Simulation summary

W2MoS6 (Cm), two-dimensional (2D) nanosheet, 1L by PBE+D3(BJ) → ionization potential 5.77 eV
Cd2SbPO6, sheet by r²SCAN (remark: doubtful) → ionization potential 6.53 eV
rutile titanium dioxide (101) surface, d_slab = 12.5 Å by PBEsol → ionization potential 6.64 eV [measured: TiO2 (P42/mnm): ionisation energy = 8.2 eV ((110) face)]
4H-tin diselenide, two-dimensional (2D) nanosheet, 5 layers thick by LDA (remark: doubtful) → ionization potential 6.01 eV
carbon (111) surface (Fd-3m), 4.1-Å-thick slab passivated with hydrogen by HSE03 → ionization potential 4.57 eV
In2SeS (R3m), sheet, 2 layers by PBE+D3(BJ) (remark: doubtful) → ionization potential 5.68 eV
θ-alumina (001) surface (C2/m), d_slab = 21.9 Å by PBE0@PBE → ionization potential 8.34 eV
rock-salt LiCl (Fm-3m), (110) surface, 14.6 Å film by PBE → ionization potential 6.79 eV
Cd2SSe (Pmn21), (100) surface, 8.4 Å film by LAK → ionization potential 6.23 eV
Al4PBi2Sb (11-20) surface (P3m1), d_slab = 4.3 Å by PBE → ionization potential 5.14 eV
vacancy-ordered double perovskite rubidium hexabromostannate (111) surface, d_slab = 6.1 Å by rSCAN → ionization potential 6.74 eV
BiSb3SeTe5 (Cm), two-dimensional (2D) nanosheet, 2 layers thick by PBE+D3(BJ) → ionization potential 4.75 eV
BaAgAs (11-20) surface (P63/mmc), d_slab = 4.6 Å by HSE06+D3(BJ) → ionization potential 3.71 eV
beta-NaFeO2-type magnesium silicon nitride (010) surface, d_slab = 13.0 Å by HSE06@PBE → ionization potential 6.42 eV
tantalum pentoxide (010) surface (Pmmn), d_slab = 13.0 Å by PBEsol → ionization potential 5.64 eV
In3PAsSb (010) surface (Cm), d_slab = 4.4 Å by PBE → ionization potential 5.08 eV
cesium telluride (010) surface (Pnma), d_slab = 8.6 Å by PBE0@PBE → ionization potential 4.02 eV [measured: Cs2Te (Pnma): ionisation energy = 3.5 eV (photoemission threshold)]
MoSeTe (R3m), two-dimensional (2D) nanosheet, 3 layers thick by PBE+D3(BJ) (remark: doubtful) → ionization potential 3.52 eV
CuPt-ordered Ga2PAs (11-20) surface, d_slab = 7.8 Å by PBEsol+D3(BJ) → ionization potential 5.15 eV
Zn3SSe2 (11-20) surface (P3m1), d_slab = 4.0 Å by PBEsol → ionization potential 5.97 eV
GaPSe4 (100) surface (I-4), d_slab = 9.0 Å by PBE → ionization potential 5.83 eV
AsSbSeTe2 (R3m), two-dimensional (2D) nanosheet, 3 layers thick by r²SCAN (remark: doubtful) → ionization potential 4.72 eV
InGaAl2N4 (100) surface (I-4), d_slab = 4.6 Å by PBEsol → ionization potential 4.37 eV
Mg2ZnO3 (11-20) surface (P-3m1), d_slab = 9.0 Å by HSE06 → ionization potential 5.61 eV
norsethite BaMgC2O6 (11-20) surface (R-3m), d_slab = 10.1 Å by HSE06@PBE → ionization potential 7.94 eV
InGaPAs, (11-20) film, about 8 Å thick (on the ordered crystal's own axes), with Sb for the outermost As by PBE → ionization potential 5.01 eV
WV2MoO10 (P-4), two-dimensional (2D) nanosheet, 1L by PBE+D3(BJ) → ionization potential 5.74 eV
Bi2Sb2STeSe4 (Pm), two-dimensional (2D) nanosheet, 1L by r²SCAN+rVV10 (remark: doubtful) → ionization potential 5.89 eV
GaAlAsSb (11-20) surface (R3m), d_slab = 4.2 Å by LDA → ionization potential 5.29 eV
Ca2PI (11-20) surface (R-3m), d_slab = 4.3 Å by LDA → ionization potential 4.18 eV
Ga3AlAs2P2 (010) surface (Cm), d_slab = 9.8 Å by HSE06@PBE → ionization potential 5.63 eV
hessite (silver telluride), (001) slab, d_slab = 15.2 Å by r²SCAN → ionization potential 4.17 eV